First-principles data

## TlDyTe2 (space group R-3m), (10-14) surface
r²SCAN+rVV10 results
surface energy σ: 0.43 J/m^2

## Ba4LaSbSe4 (space group I4/m), (001) surface
r²SCAN+rVV10 results
surface energy σ: 0.47 J/m^2

## SiC (space group Pnma)
HSE06 results
computed bandgap energy: 3.33 eV
measured: SiC (α (mainly 6H), P63mc): band gap 2.86 eV (298 K)

## sodium hexahydroxostannate (Na2Sn(OH)6) (space group R-3), (0001)-oriented surface
r²SCAN results
ionization potential: 5.76 eV

## defect chalcopyrite cadmium gallium selenide
r²SCAN+rVV10 results
heat of formation: -0.73 eV atom⁻¹

## ScTi6C3O6 (space group P-31m)
r²SCAN results
modulus of rigidity (G): 126 GPa
Young modulus: 305 GPa

## Cs3VMo2(SO4)6 (space group P-3)
PBE0 results
computed bandgap energy: 3.00 eV

## ordered Sn0.25Ge0.5Si0.25(101) surface (space group I-42d)
r²SCAN results
surface energy σ: 1.07 J/m^2

## TlSrPb2SnV3O12 (space group P-1)
HSE06 results
heat of formation: -2.10 eV atom⁻¹

## Na3As (space group P63/mmc)
r²SCAN+rVV10 results
net magnetization: 0.00 μB per atom

## HfGe2Se2(001) surface (space group P4/nmm)
r²SCAN+rVV10 results
E_vac − E_F: 3.87 eV

## Ag2AlO2 (space group P-3m1)
r²SCAN results
density ρ: 7.44 g/cm^3
atomization energy per atom: 4.72 eV atom⁻¹
DOS(E_F): 0.085 per eV per atom

## DyIn3O6 (space group Ibca)
r²SCAN results
density ρ: 7.38 g/cm^3

## ZrW2O8 (space group P-1)
r²SCAN+rVV10 results
cell volume per atom: 12.7 Å³/atom
measured: ZrW2O8 (P213): volume 17.44 Å³/atom (diffraction)

## KNaBaBi3ReO13 (space group P-3)
HSE06 results
computed smallest direct gap: 2.74 eV
computed band gap including spin-orbit coupling: 2.73 eV

## BaSrZrTiN4 (space group P4mm)
r²SCAN results
cell volume per atom: 16.4 Å³/atom

## Ta3VSb12O32 (space group P1)
HSEsol results
density ρ: 6.95 g/cm^3
decomposition energy (negative if stable): 30 meV atom⁻¹

## zirconium nitride Zr19N20 (space group P-3m1)
r²SCAN results
decomposition energy (negative if stable): 64 meV atom⁻¹
atomization energy per atom: 7.09 eV atom⁻¹
DOS(E_F): 0.23 per eV per atom

## Cd3TeSe2 (space group P3m1)
G0W0 with spin-orbit coupling results
computed bandgap energy: 0.94 eV

## Ca2BeSb2 (space group I-42d), (100) surface
r²SCAN+rVV10 results
ionization potential: 3.94 eV

## Rb3VSe4 (space group Pnma), (001) surface
r²SCAN+rVV10 results
surface energy σ: 0.29 J/m^2

## Na2Mg2NiGa4Al18Ti2O41 (space group Cm)
r²SCAN results
density ρ: 3.94 g/cm^3
decomposition energy (negative if stable): 55 meV atom⁻¹
atomization energy per atom: 6.00 eV atom⁻¹

## Zr2O2Te(01-11) surface (space group P-3m1)
r²SCAN results
E_vac − E_F: 3.65 eV

## copper magnesium zirconium oxide Cu2MgZrO4 (space group Pbcm)
HSE06 results
computed bandgap energy: 3.46 eV